First-principles data

Task: estimate the HSE06 result for Cs3Li3P2 [#166].
Answer: ΔH_f -0.47 eV per atom

Q: What does PBEsol give for Ti3Al2 [#166]?
A: The DOS near E_F (about ±0.2 eV) is 0.923 states/eV per atom, the spin polarisation of the electronic states near the Fermi level is 0.40 %, the isotropic shear modulus μ (Hill approximation) is 49.15 GPa, the VRH Young's modulus is 129.4 GPa, the single-crystal elastic constant C11 is 222.1 GPa and the single-crystal elastic constant C12 is 90.61 GPa.

Task: estimate the PET-OMat-S (machine-learned potential) result for K2BaS2 [I4/mmm].
Answer: cell volume per atom 30.8 Å3/atom

Q: What does N12 give for CsB2NbO6 [R-3m]?
A: The lowest optical-branch frequency at the BZ center (negative for an imaginary mode) is 67.61 cm⁻¹, the ε_∞ (isotropic average) is 3.485, the isotropically averaged refractive index n(λ → ∞) is 1.867 and the birefringence (n_e − n_o) is -0.316.

Task: estimate the HSE06 result for Na3H2F [I4/mmm].
Answer: calculated energy band gap 5.07 eV

Task: estimate the r²SCAN+D3(BJ)-ATM result for LiZrPdGa [#119] (remark: doubtful).
Answer: static dielectric constant ε_0 25.8

Task: estimate the LDA result for SnGe3S2Se2 [#160].
Answer: lowest optical-branch frequency at the BZ center (negative for an imaginary mode) 55.62 cm⁻¹

Task: estimate the LDA result for RbNaO [F-43m].
Answer: cell volume per atom 19.2 Å3/atom

Q: What does r2SCAN give for Mg2Zn2S3Se [P3m1] (-1% uniaxial strain along [11-20])?
A: The mean transverse normal strain is 0.312 %.

Task: estimate the HSE06 result for HfPdAgGa [#216] (at the lattice parameters of HfPdCuGa).
Answer: calculated energy band gap 0.00 eV

Task: estimate the SevenNet-l3i5 (machine-learned potential) result for VPd2Pt [#123].
Answer: isotropic shear modulus μ (Hill approximation) 76.46 GPa, VRH Young's modulus 203.1 GPa, single-crystal elastic constant C11 259.8 GPa, single-crystal elastic constant C12 164.9 GPa, single-crystal elastic constant C13 163.1 GPa and single-crystal elastic constant C33 275.3 GPa

Q: What does SOGGA11 give for HfNbV2C4 [Pmm2]?
A: The cell volume per atom is 10.7 Å3/atom.

Task: estimate the PET-MAD-S 1.6+D3(BJ) (machine-learned potential) result for Rb4AlGa3Si2Ge2 [#44] (uniaxial strain ∥ [001]: +0.8%).
Answer: E_strained − E_unstrained 0.599 meV atom⁻¹ and uniaxial stress (tension positive) 0.782 GPa

Task: estimate the MACE-MPA-0 (machine-learned potential) result for KRbPdO2 [#12].
Answer: cell volume per atom 18.2 Å3/atom

Task: estimate the GW (G0W0 from HSE06) result for AgGaSTe [I212121].
Answer: calculated energy band gap 1.80 eV

Q: What does MACE-MPA-0 (machine-learned potential) give for Sr2PtAl [#160] (uniaxial strain ∥ [11-20]: -2%)?
A: The E_strained − E_unstrained is 1.215 meV atom⁻¹ and the uniaxial stress (tension positive) is -0.555 GPa.

Q: What does PET-OMAD-S (machine-learned potential) give for 9R copper?
A: The isotropic shear modulus μ (Hill approximation) is 52.98 GPa, the VRH Young's modulus is 142.4 GPa, the energy relative to the face-centred cubic (fcc) structure is 4.83 meV atom⁻¹, the Voigt-Reuss-Hill Poisson ratio ν_VRH is 0.344, the aggregate compressional wave velocity V_P is 4.889 km s⁻¹ and the transverse sound velocity v_t of the polycrystalline aggregate is 2.385 km s⁻¹.
Experimentally, Cu (Fm-3m) has a shear modulus of 47 GPa (298 K), a Young's modulus of 120 GPa (293 K, soft), a Poisson's ratio of 0.35 (annealed) and a longitudinal speed of sound of 5.01 km/s (approximate). Experimentally, Cu (fcc, Fm-3m) has a transverse speed of sound of 2.304 km/s (resonant ultrasound spectroscopy).

Task: estimate the HSE06 result for Ti2WC2 [#160].
Answer: calculated energy band gap 0.00 eV

Q: What does r²SCAN+D3(BJ) give for Mg5ZnSe6 [#8]?
A: The ΔH_f is -1.35 eV per atom.

Task: estimate the r2SCAN result for LaEuPo2 [#123] (shear strain of +0.75% between the [001] and [100] directions).
Answer: calculated energy band gap 0.00 eV

Q: What does HSE06 give for MgYPt4 [#216]?
A: The Voigt-Reuss-Hill Poisson ratio ν_VRH is 0.341, the aggregate compressional wave velocity V_P is 4.319 km s⁻¹, the transverse sound velocity v_t of the polycrystalline aggregate is 2.121 km s⁻¹ and the Θ_D (elastic) is 271.6 K.

Task: estimate the HSE06 result for Mg5HgO6 [#38].
Answer: calculated minimum vertical band gap 2.704 eV

Task: estimate the r2SCAN result for YNiC2 [#38].
Answer: lowest optical-branch frequency at the BZ center (negative for an imaginary mode) 196.7 cm⁻¹

Task: estimate the rVV10 result for Ni3Se5O [#146].
Answer: volumetric mass density 6.149 g/cm^3, mean nearest-neighbor separation 2.231 Å, lattice parameter a 6.020 Å, unit-cell parameter c 15.15 Å, average distance from O to its 3 nearest neighbors 2.011 Å and average distance from Se to its 3 nearest neighbors 2.421 Å